First-principles data

At the MACE-MPA-0 (machine-learned potential) level, MoNb₂ (space group Cmcm) shows a shear modulus (Hill average) of 47.00 GPa, a Young's modulus (Hill average) of 131.6 GPa, a Poisson's ratio (Hill average) of 0.400, a longitudinal speed of sound in a polycrystal of 5.585 km/s, a transverse speed of sound in a polycrystal of 2.280 km/s and an elastic Debye temperature of 297.4 K. According to WC, BaLiAs (space group P6₃/mmc) has a hole mass (harmonic mean over directions) of 0.178 m_e. According to DFT (PBEsol), digallium pentatelluride (space group I4/m) (under biaxial strain of +2.4% in the (001) plane) (remark: without LO-TO splitting) has a top optical phonon of 231 cm-1. At the r2SCAN meta-GGA level, zirconium diselenide (space group R3̄m) shows a calculated band gap of 0.57 eV. In the lab, ZrSe2 (P-3m1) shows an optical gap of 1.2 eV (nominal composition, actually Se-deficient, optical measurements). At the PET-OMat-S (machine-learned potential) level, HgZnBe₂S₄ (space group P4̄2m) shows a bulk modulus of 74 GPa. According to DD-r²SCANH, lead monoxide (space group Pmn2₁) (constrained to the SnO lattice) has a calculated smallest direct gap of 3.004 eV. As measured, unstrained PbO (P4/nmm) has a smallest direct gap of 2.84 eV (300 K, optical absorption). At the MACE-MPA-0 (machine-learned potential) level, La₃C (space group R3̄m) shows an energy of formation of -0.05 eV/atom. At the DFT (PBEsol) level, Sr4Br7Cl (space group Pm) shows a volume of 33.4 Å³/atom. At the r2SCAN meta-GGA level, Ta3N2 (space group R-3c) shows a phonon-limited resistivity at 300 K of 46.9 μΩ cm. According to r²SCAN+SOC, Sn2Ge7Si3 (space group P3m1) (+4.5% shear strain between [1-100] and [11-20]) has an energy relative to the unstrained cell of 7.492 meV/atom and a shear stress of 2.212 GPa. According to r2SCAN meta-GGA, PtPdCs₄H₄ (space group Cmmm) has a hole mass (harmonic mean over directions) of 0.973 m_e, a highest zone-centre vibration of the computed cell of 1977 cm⁻¹ and an energy of mixing from Cs2PdH2 and Cs2PtH2 in the I4/mmm structure of -0.450 meV/atom. According to DFT-LDA, Pt₃ZrS₈ (space group P3̄m1) has an elastic constant C33 of 34.46 GPa, an elastic constant C44 of 29.86 GPa and a Poisson's ratio (Hill average) of 0.247.